DFT results

1. stishovite (SiO2) (P42/mnm): DFT-PBE relative total energy (I-42d phase taken as zero) 196.0 meV atom⁻¹
2. ScBN2 (P-6m2): DFT-PBEsol (remark: without LO-TO splitting) ω_max(Γ) 850 cm⁻¹
3. PtS2 (P-3m1): r2SCAN+rVV10 (remark: doubtful: it relaxed to a cell whose proportions differ from the given one's by over 8%) volume 19 Å^3/atom [experimental value: volume 18.26 Å³/atom (diffraction)]
4. HgCaGeSe3 (P-6): DFT-PBEsol formation energy from the elements -0.5 eV per atom
5. SiGe7 (P3m1): DFT-HSE06 theoretical energy gap 0.6 eV
6. alpha-PbF2 (Pnma): DFT-PBEsol lowest zone-center optical phonon frequency (negative if imaginary) 22.79 cm⁻¹, average ε_∞ 3.702, static refractive index n(0) averaged over directions 1.924 [experimental value: refractive index 1.847 (at 589 nm, cation coordination 9, mean if anisotropic); PbF2 (phase not stated): electronic permittivity 3.08]
7. VTiO3 (R3c), +2% biaxial (10-10) strain at constant perpendicular cell length: DFT-r2SCAN (remark: doubtful) energy relative to the unstrained structure 11.18 meV atom⁻¹
8. Ni6FeO8 (R-3m): PBE+U net spin moment 0.3 μB per atom
9. BaSrIn6 (Fm-3m), on the lattice of BaSrPb6: DFT-r2SCAN (remark: doubtful) D(E) averaged from about 0.2 eV below to about 0.2 eV above E_F 0.570 states/eV per atom
10. AlBN2 (P3m1), under 8 GPa: DFT-PBEsol volume 8 Å^3/atom
11. Fe2Y (P63/mmc), ferromagnetic: DFT-r2SCAN theoretical energy gap 0.0 eV
12. CuSnO2 (P4/nmm): rev-vdW-DF2 D(E) averaged from about 0.2 eV below to about 0.2 eV above E_F 0.376 states/eV per atom
13. double perovskite ReSr2LiO6 (Fm-3m), uniaxial strain ε = +2% along [111]: DFT-r2SCAN length of lattice vector a 7.879 Å, density ρ 6.308 g/cm³, average nearest-neighbor distance 2.070 Å, minimum first-shell distance around Li 2.068 Å, longest Li bond length in the first coordination shell 2.068 Å, average lateral strain -0.404 %
14. MnSe (R-3m): DFT-PBEsol formation energy from the elements -0.3 eV per atom [experimental value: MnSe (cubic, Fm-3m): formation enthalpy -0.8063 eV/atom (298 K)]
15. InBiSb2S6 (R3m), under 2 GPa: PBE+D3(BJ) theoretical energy gap 0.4 eV
16. PtTe2, atomically thin sheet, ε_xx = +2.25%, other strain components zero, x ∥ shortest lattice vector: PET-MAD-S 1.6 (machine-learned potential) energy relative to the unstrained structure 3.764 meV atom⁻¹, uniaxial stress (tension positive) 1.153 N/m
17. Zr2Cu (C2/m), (010) biaxial strain, ε = -1.2%: DFT-PBEsol length of lattice vector a 10.35 Å, cell parameter along the b axis 3.251 Å, cell parameter along the c axis 7.994 Å, density ρ 7.315 g/cm³, average nearest-neighbor distance 2.622 Å, minimum first-shell distance around Cu 2.475 Å
18. TiCo4Ge (P-6m2): MACE-MPA-0 (machine-learned potential) incompressibility 199 GPa
19. Be3CaO4 (P-62c): DFT-HSE06 theoretical lowest direct band-gap energy E_dir 5.369 eV
20. Hf3TaSe7Te (P3m1), +3% uniaxial strain along [0001]: rVV10 D(E) averaged from about 0.4 eV below to about 0.4 eV above E_F 0.286 states/eV per atom, energy relative to the unstrained structure 2.617 meV atom⁻¹, uniaxial stress σ (positive in tension) 1.034 GPa
21. CoMoP2 (P-3m1): DFT-PBE D(E) averaged from about 0.2 eV below to about 0.2 eV above E_F 0.555 states/eV per atom, Fermi velocity averaged over the Fermi surface 3.885 10⁵ m/s
22. rock-salt EuS, uniaxial strain ε = +1.6% along [111]: TPSS net spin moment 3.5 μB per atom [experimental value: unstrained EuS (Fm-3m): saturation moment per atom 3.45 μB (extrapolated to 0 K)]
23. BiInCu3Ni3 (Pm), +1% biaxial (001) strain at constant perpendicular cell length: DFT-PBEsol D(E) averaged from about 0.2 eV below to about 0.2 eV above E_F 0.543 states/eV per atom, energy relative to the unstrained structure 2.380 meV atom⁻¹, mean in-plane normal stress in the tension-positive convention 2.874 GPa
24. CrCuTe2 (P-3m1): DFT-PBEsol length of lattice vector a 4.089 Å, cell parameter along the c axis 5.676 Å, density ρ 7.489 g/cm³, average nearest-neighbor distance 2.749 Å